Calculated properties

At the HSE06 level, neutral Cu_Ga (5-fold site) in Ca2Cu4ZnGa3 (P-4m2, no. 115) (supercell size: 30 atoms) shows a density of states within about 0.4 eV of the Fermi level of 0.383 states/eV per atom.
According to GGA-PBEsol, Pb substituting for Ru (site 1 of 2) in Ru2Si (Pnma) (6.25% Pb) has a density of states within about 0.4 eV of the Fermi level of 0.760 states/eV per atom.
According to BEEF-vdW, PtPdTe4 (C2/m) has a density of states within about 0.4 eV of the Fermi level of 0.449 states/eV per atom.
According to GGA-PBEsol, Sr2IrCdIn (Cm, no. 8) has a density of states within about 0.4 eV of the Fermi level of 0.618 states/eV per atom and an energy of mixing from Sr2IrCd2 and Sr2IrIn2 in the C2/m structure of 5.941 meV/atom.
According to r²SCAN, Sn substituting for In in LaCuIn (P31m) (1 in 9) has a density of states within about 0.4 eV of the Fermi level of 0.593 states/eV per atom.
At the r²SCAN level, neutral V_Te in La5InTe4 (I4/m, no. 87) (supercell size: 30 atoms) shows a density of states within about 0.4 eV of the Fermi level of 0.562 states/eV per atom.
At the r²SCAN level, Hf4TaC3N2 (Cm, no. 8) shows a density of states within about 0.4 eV of the Fermi level of 0.234 states/eV per atom.
According to r2SCAN+SOC, neutral V_Ge (4-fold site) in Ba2Pd4AuGe3 (P-4m2, no. 115) (supercell size: 30 atoms) has a density of states within about 0.4 eV of the Fermi level of 0.451 states/eV per atom.
According to vdW-DF2, L10 NiPt has a density of states within about 0.4 eV of the Fermi level of 1.525 states/eV per atom, a spin polarisation near the Fermi level of -23.27 % and a largest spin moment on one atom of 0.562 μB. Experiment gives Ni0.5Pt0.5 (alloy, Fm-3m) an ordered moment of 0.28 μB (for Ni, magnetic diffuse neutron scattering).
At the AM05 level, Li_Ag (site 2 of 2) in AuAg2GeSe4 (I-4, no. 82) (1 out of 8) shows a density of states within about 0.4 eV of the Fermi level of 0.502 states/eV per atom.
According to HSE06, neutral Ta_W in TaW2MoSi8 (C2/m, no. 12) (supercell size: 36 atoms) has a density of states within about 0.4 eV of the Fermi level of 0.181 states/eV per atom.
At the GGA-PBEsol level, La_Hf in Hf3Zn3N (Fd-3m, no. 227) (1 out of 12) shows a density of states within about 0.4 eV of the Fermi level of 0.580 states/eV per atom.